Simulation summary

GeSi7 in R3m, Ga substituting for Si (site 6 of 7), 1 in 28 / PBE / lattice constant a 3.891 Å / lattice constant c 38.26 Å / mean distance from the doped site to its 4 nearest neighbours 2.403 Å / change in volume per atom 0.519 %
face-centered cubic palladium, substitutional silver impurity (Ag_Pd), 1 in 27 / r2SCAN / lattice constant a 3.918 Å / mean distance from the doped site to its 12 nearest neighbours 2.776 Å / change in volume per atom 0.503 %
tetragonal Cu2AlGaSe4 in I-4, #82, antimony substitutional on selenium (Sb_Se), 1 in 16 / PBE / lattice constant a 5.669 Å / lattice constant c 11.34 Å / mean distance from the doped site to its 4 nearest neighbours 2.571 Å / change in volume per atom 1.536 %
LiNbO3-type lithium tantalate, zirconium substitutional on tantalum (Zr_Ta), 1 in 8 / PBE / lattice constant a 5.209 Å / lattice constant c 14.02 Å / mean distance from the doped site to its 6 nearest neighbours 2.096 Å / change in volume per atom 1.307 %
corundum vanadium sesquioxide in R-3c, #167 / PBEsol / lattice constant a 4.781 Å / lattice constant c 14.24 Å / density 5.296 g/cm³ / mean distance to the nearest neighbour 1.949 Å / shortest distance between two atoms 1.949 Å; vs measured: a = 4.954 Å (corundum, X-ray diffraction), density = 4.87 g/cm³ (corundum, given as specific gravity)
rhombohedral Al2NP in R3m, #160 / PBEsol / lattice constant a 3.445 Å / lattice constant c 17.43 Å
rhombohedral Pb2SSe in R-3m, #166 / PBEsol / lattice constant a 4.246 Å / lattice constant c 20.77 Å
HfNbO4 in P-4m2 / PBEsol / lattice constant a 3.546 Å / lattice constant c 5.043 Å / density 8.782 g/cm³ / mean distance to the nearest neighbour 2.050 Å / mean distance from Hf to its 4 nearest neighbours 2.061 Å
GaAl2N3 in P3m1, B substituting for Ga (site 2 of 2), 1 in 8 / PBE / lattice constant a 3.133 Å / lattice constant c 15.16 Å / mean distance from the doped site to its 4 nearest neighbours 1.681 Å / change in volume per atom -2.452 %
monoclinic Ge3Si5 in Pm, #6, boron substitutional on silicon (B_Si) (site 4 of 5), 1 in 20 / PBEsol / lattice constant a 6.690 Å / lattice constant b 3.859 Å / lattice constant c 6.727 Å / mean distance from the doped site to its 4 nearest neighbours 2.083 Å / change in volume per atom -2.970 %
triclinic Ge11Si3 in P1, #1 / r2SCAN / lattice constant a 3.977 Å / lattice constant b 6.877 Å / lattice constant c 11.90 Å
monoclinic AuIn4 in C2/m, #12 / PBEsol / lattice constant a 6.165 Å / lattice constant b 3.560 Å / lattice constant c 11.09 Å / density 9.092 g/cm³ / mean distance to the nearest neighbour 2.926 Å / β of the conventional cell 100.1 °
ScHF2 in P4/mmm, O substituting for F, 6.25% O / PBEsol / lattice constant a 3.989 Å / lattice constant c 3.835 Å / mean distance from the doped site to its 2 nearest neighbours 1.932 Å / change in volume per atom -1.096 %
orthorhombic Mg4HfTiO8 in P2221, #17 / r2SCAN / lattice constant a 6.042 Å / lattice constant b 6.073 Å / lattice constant c 8.500 Å
monoclinic In2GaSe3 in Cm, #8 / PBE+D3(BJ) / lattice constant a 19.98 Å / lattice constant b 3.932 Å / lattice constant c 9.366 Å / density 5.394 g/cm³ / mean distance to the nearest neighbour 2.561 Å / β of the conventional cell 116.1 °
orthorhombic Lu2CoAl8 in Cmmm, #65, niobium substitutional on lutetium (Nb_Lu), 1 in 6 / PBEsol / lattice constant a 5.824 Å / lattice constant b 5.821 Å / lattice constant c 10.83 Å / mean distance from the doped site to its 12 nearest neighbours 2.873 Å / change in volume per atom -1.938 %
wurtzite AlAs in P63mc, Si substituting for As, 1 in 24 / r2SCAN / lattice constant a 4.006 Å / lattice constant c 6.595 Å / mean distance from the doped site to its 4 nearest neighbours 2.424 Å / change in volume per atom 0.154 %
rhombohedral Hf2Mo2C3 in R3m, #160 / PBE / lattice constant a 3.217 Å / lattice constant c 29.93 Å
2H-MoTe2 in P63/mmc, Ta substituting for Mo, under +1% of biaxial strain in the (0001) plane, 1 in 8 / rev-vdW-DF2 / lattice constant a 3.570 Å / lattice constant c 13.80 Å / mean distance from the doped site to its 6 nearest neighbours 2.770 Å / change in volume per atom -1.298 %
orthorhombic Mo3WS8 in Imm2, #44, chromium substitutional on molybdenum (Cr_Mo) (site 2 of 2), 1 in 6 / rVV10 / lattice constant a 3.201 Å / lattice constant b 24.81 Å / lattice constant c 5.545 Å / mean distance from the doped site to its 6 nearest neighbours 2.357 Å / change in volume per atom -1.104 %
trigonal WMoS3Se in P3m1, #156, bismuth substitutional on molybdenum (Bi_Mo), 25% Bi / PBE+D3(BJ) / lattice constant a 3.288 Å / lattice constant c 12.05 Å / mean distance from the doped site to its 6 nearest neighbours 2.627 Å / change in volume per atom 5.112 %
rhombohedral Sc3InN4 in R-3m, #166 / PBEsol / lattice constant a 3.207 Å / lattice constant c 31.09 Å
MgCdSTe in R3m, Cu substituting for Cd, 1 in 7 / PBEsol / lattice constant a 4.229 Å / lattice constant c 21.32 Å / mean distance from the doped site to its 4 nearest neighbours 2.410 Å / change in volume per atom -2.900 %
cubic Ni (nickel) in Fm-3m, #225, substitutional indium impurity (In_Ni), 6.25% In / LDA / lattice constant a 3.480 Å / mean distance from the doped site to its 12 nearest neighbours 2.524 Å / change in volume per atom 5.043 %